Computed values

| Compound | Space group | Case | Functional | Remark | Result | experimental value |
|---|---|---|---|---|---|---|
| ordered Sn0.5Ge0.5S0.25Se0.75 | Pm, No. 6 | neutral V_Ge (site 2 of 4), calculated in a cell of 32 atoms | HSE06 | - | calculated maximum bandgap in the neighbourhood of the Fermi energy 0.993 eV; calculated energy of the lowest unoccupied state relative to the highest occupied state 0.334 eV | - |
| ordered W0.5Mo0.5Se2 | P-6m2, No. 187 | - | GFN1-xTB (tight binding) | doubtful: it relaxed to a cell whose proportions differ from the given one's by over 8% | calculated maximum bandgap in the neighbourhood of the Fermi energy 1.106 eV; calculated energy of the lowest unoccupied state relative to the highest occupied state 1.106 eV | W0.5Mo0.5Se2 (monolayer, P63/mmc): optical gap = 1.65 eV (monolayer, 12 K, photoluminescence) |
| MoSSe | P3m1, No. 156 | neutral V_Se (site 2 of 4), calculated in a cell of 36 atoms | HSE06@PBE | - | calculated maximum bandgap in the neighbourhood of the Fermi energy 0.833 eV; calculated energy of the lowest unoccupied state relative to the highest occupied state 0.833 eV | MoSSe (P3m1): optical gap = 1.78 eV (film, 1 layer, 0 K, photoluminescence of the neutral exciton) |
| ordered PbS0.5Se0.25Te0.25 | P-1, No. 2 | neutral S_Se, calculated in a cell of 32 atoms | HSE06@PBE | - | calculated maximum bandgap in the neighbourhood of the Fermi energy 0.805 eV; calculated energy of the lowest unoccupied state relative to the highest occupied state 0.805 eV | - |
| platinum ditelluride | - | nanosheet | PBEsol | - | calculated maximum bandgap in the neighbourhood of the Fermi energy 0.769 eV; calculated energy of the lowest unoccupied state relative to the highest occupied state 0.769 eV | - |
| Ba2O9SrZr3 | P4/mmm, No. 123 | - | PBE | - | calculated maximum bandgap in the neighbourhood of the Fermi energy 3.207 eV; calculated energy of the lowest unoccupied state relative to the highest occupied state 3.207 eV | - |
| GaInO3 | R32, No. 155 | neutral H_i, calculated in a cell of 40 atoms | PW91 | - | calculated maximum bandgap in the neighbourhood of the Fermi energy 1.564 eV; calculated energy of the lowest unoccupied state relative to the highest occupied state 0.000 eV | undoped GaInO3 (β-Ga2O3 type, C2/m): band gap = 3.3 eV (approximate) |
| AlGaO3 | Cc, No. 9 | neutral Ga_Al, calculated in a cell of 30 atoms | PBEsol | - | calculated maximum bandgap in the neighbourhood of the Fermi energy 3.174 eV; calculated energy of the lowest unoccupied state relative to the highest occupied state 3.174 eV | AlGaO3 (alloy, R-3c): band gap = 6.45 eV (film, XPS energy-loss onset) |
| ordered Mg0.5Zn0.5O | Pmc21, No. 26 | neutral V_O (site 1 of 2), calculated in a cell of 32 atoms | PBE+D3 | - | calculated maximum bandgap in the neighbourhood of the Fermi energy 2.219 eV; calculated energy of the lowest unoccupied state relative to the highest occupied state 2.219 eV | Mg0.5Zn0.5O (alloy): band gap = 4.5 eV (film, metastable solid solution) |
| 6H-SiC | P63mc | - | SCAN | - | calculated maximum bandgap in the neighbourhood of the Fermi energy 2.378 eV; calculated energy of the lowest unoccupied state relative to the highest occupied state 2.378 eV | band gap = 3.03 eV (6H, 300 K) |
| S2SeZn3 | P3m1, No. 156 | - | HSE06@PBE | - | calculated maximum bandgap in the neighbourhood of the Fermi energy 2.699 eV; calculated energy of the lowest unoccupied state relative to the highest occupied state 2.699 eV | - |
| K4PtGeF12 | P-3m1 | neutral H interstitial, 36-atom cell | PBE0@PBE | doubtful | calculated maximum bandgap in the neighbourhood of the Fermi energy 3.652 eV | - |
| aluminium selenide | R3, No. 146 | - | PBE0@PBE | - | calculated maximum bandgap in the neighbourhood of the Fermi energy 2.732 eV; calculated energy of the lowest unoccupied state relative to the highest occupied state 2.732 eV | Al2Se3 (wurtzite, P63mc): band gap = 3.1 eV (298 K) |
| ZnSiN2 | R3m | under -1.2% of biaxial strain in the (0001) plane (on the ordered crystal's own axes) | PBEsol0 | - | calculated maximum bandgap in the neighbourhood of the Fermi energy 2.822 eV; calculated energy of the lowest unoccupied state relative to the highest occupied state 2.822 eV | - |
| ordered AuCl0.5Br0.5 | I41md, No. 109 | ε_biaxial = -2.4%, strain plane (001) | HSE06@PBE | - | calculated maximum bandgap in the neighbourhood of the Fermi energy 2.857 eV; calculated energy of the lowest unoccupied state relative to the highest occupied state 2.857 eV | - |
| tripotassium arsenide | P63/mmc, No. 194 | - | r2SCAN+rVV10 | - | calculated maximum bandgap in the neighbourhood of the Fermi energy 0.500 eV; calculated energy of the lowest unoccupied state relative to the highest occupied state 0.500 eV | - |
| Al3Ga2In2P7 | I-4m2, No. 119 | - | PBEsol | - | calculated maximum bandgap in the neighbourhood of the Fermi energy 1.464 eV; calculated energy of the lowest unoccupied state relative to the highest occupied state 1.464 eV | - |
| AlGa2Sb3 | P3m1, No. 156 | neutral Ga_i, calculated in a cell of 24 atoms | PBE+D3 | - | calculated maximum bandgap in the neighbourhood of the Fermi energy 0.207 eV; calculated energy of the lowest unoccupied state relative to the highest occupied state 0.000 eV | - |
| MgCdTe2 | R3m | P substituting for Te (next to 3 Cd and 1 Mg), under +0.75% of biaxial strain in the (0001) plane ({111} on the underlying cubic axes), 1 in 14 | r2SCAN | - | calculated maximum bandgap in the neighbourhood of the Fermi energy 1.772 eV; calculated energy of the lowest unoccupied state relative to the highest occupied state 0.000 eV | - |
| ordered BiSbSe1.5Te1.5 | Cm, No. 8 | - | HSE06@PBE | - | calculated maximum bandgap in the neighbourhood of the Fermi energy 0.269 eV; calculated energy of the lowest unoccupied state relative to the highest occupied state 0.269 eV | - |
| Ba3Nb2O9Sr | P-3m1, No. 164 | - | PBEsol | - | calculated maximum bandgap in the neighbourhood of the Fermi energy 3.020 eV; calculated energy of the lowest unoccupied state relative to the highest occupied state 3.020 eV | - |
| zinc antimonite | P42/mbc, No. 135 | - | HSE06+D3(BJ) | - | calculated maximum bandgap in the neighbourhood of the Fermi energy 3.816 eV; calculated energy of the lowest unoccupied state relative to the highest occupied state 3.816 eV | - |
| wurtzite zinc telluride | - | neutral Zn_i, calculated in a cell of 36 atoms | HSE06@PBE | - | calculated maximum bandgap in the neighbourhood of the Fermi energy 0.661 eV; calculated energy of the lowest unoccupied state relative to the highest occupied state 0.661 eV | ZnTe (P63mc): band gap = 2.3 eV (nanostructure, micro-photoluminescence of single nanowires at room temperature) |
| GeMg2O6Ti | R3, No. 146 | F_O (site 2 of 2), sublattice concentration 1/24 | HSE06 | - | calculated maximum bandgap in the neighbourhood of the Fermi energy 3.767 eV; calculated energy of the lowest unoccupied state relative to the highest occupied state 0.898 eV; total spin magnetic moment of the cell 1 μB; highest spin magnetic moment among all atomic sites 0.619 μB | - |